According to r²SCAN, rutile GeO2 in P4_2/mnm, No. 136 has a static dielectric constant κ of 12.9. When it is measured, the static permittivity is 14.5 (single crystal, in the basal plane, infrared reflectance). At the HSE level, the strontium uranium oxide SrUO4 in R-3m, No. 166 shows a calculated direct band gap of 3.93 eV. At the r²SCAN level, CaEr2Hg6 intermetallic in P6/mmm, No. 191 shows a ρ of 12.35 g/cm^3, an E_compound − E_competing phases of 19 meV per atom and a total DOS at the Fermi energy of 0.42 per eV per atom. At the a learned potential, harmonic, on a structure that the potential relaxed and DFT didn't level, the magnesium indium boride Mg2InB3 in P-6m2, No. 187 (element: In, at: M) shows a lowest Γ-point optical phonon frequency from a machine-learned potential (negative if imaginary) of -97 cm-1, a highest zone-centre mode wavenumber from an ML force field neglecting LO/TO splitting of 720 cm-1, a lowest phonon frequency at cell-doubling wavevectors from a machine-learning potential (negative if imaginary) of -97 cm-1, a largest imaginary phonon frequency from a machine-learning potential (given as negative, 0 if none) of -97 cm-1, a phonon ω_max (MLIP) of 847 cm-1 and a softest M-point phonon frequency from a machine-learned force field (MLFF, imaginary given as negative) of 32 cm-1. According to r2SCAN+rVV10, Ba4CdSn6 intermetallic in P-6m2, No. 187 has an atomic volume of 36.2 Å³ per atom. At the PBEsol, quasi-harmonic to first order level, the lutetium rhodium palladium germanide LuRhPdGe2 in I-4m2, No. 119 shows a direction-averaged linear CTE at 300 K from PBEsol of 12.6 10⁻⁶/K, a PBEsol mean coefficient of linear thermal expansion (CLTE) between 300 and 1000 K of 13.3 10⁻⁶/K, a Grüneisen γ (PBEsol, 300 K) of 2.15 and an isochoric thermal pressure coefficient at 300 K calculated with the PBEsol functional of 5.04 MPa/K. According to r²SCAN, the cesium mercury oxide Cs2HgO2 in I4/mmm, No. 139 has an atomic volume of 28.4 Å³ per atom. In experiments on it, the volume is 27.46 Å³/atom (diffraction). At the r2SCAN+rVV10 with independent particles and HSE06's gap level, the rubidium sodium zinc oxide Rb4Na2Zn2O5 in C2/m, No. 12 shows an IPA optical dielectric constant of 3.06, an Abbe no. of 15.6, a spread in the absorption edge across light polarizations of 0.76 eV, a maximum theoretical power conversion efficiency (PCE) of a solar absorber layer 500 nm thick of 4.1 % and an absorption coefficient at 589 nm of 0.00 per μm.